First-principles data

* C6H6I2N2O in No. 2: HSE06+D3 cell parameter a 7.774 angstrom, b lattice parameter 7.850 angstrom, unit cell dimension c 8.197 angstrom, D_calc 2.672 g/cm^3, average nearest-neighbor distance 1.299 angstrom; vs expt.: a = 7.693, b = 7.741, c = 8.184 Å (293 K, X-ray diffraction, on the paper's own axes)
* Al4 C1 O4 in No. 36, +1% uniaxial strain along [100]: HSE06+BSE reflectance at 589 nm 9.940 %, refractive index at 589 nm 1.921; vs expt.: unstrained Al4 C1 O4 (orthorhombic): refractive index = 1.985 (at 589 nm, least principal value)
* Co2CuIn in P4/mmm: PBEsol+DMFT highest long-lived on-site d-electron moment in the paramagnetic (PM) phase 1.179 μB, largest unscreened (instantaneous) d-shell local moment 1.683 μB, quasiparticle mass enhancement 4.237
* MnFe2Pt2Co5 in P4/mmm: MACE-MPA-0 (machine-learned potential) enthalpy of formation -0.02 eV/atom
* La2YScO6 in P-6m2: DFT-HSE06 electron effective mass 0.52 m0
* Al5 Co2 Ta1 in No. 139: HISS+SOC c33 302.3 GPa, c44 129.7 GPa, νH 0.192, speed of sound (longitudinal, polycrystalline) 7.113 km s⁻¹, vt (polycrystal) 4.391 km s⁻¹, Debye temperature from elastic wave velocities 609.2 K
* Cu2 Ge1 Hg1 S2 Te2 in No. 42: DFT-PBEsol atomic volume 23.6 Å3/atom
* MoIr2Co in Cmcm: DFT-r2SCAN cell parameter a 5.411 angstrom, b lattice parameter 9.309 angstrom, unit cell dimension c 4.282 angstrom, D_calc 16.61 g/cm^3, average nearest-neighbor distance 2.618 angstrom, min. Co–1NN distance 2.618 angstrom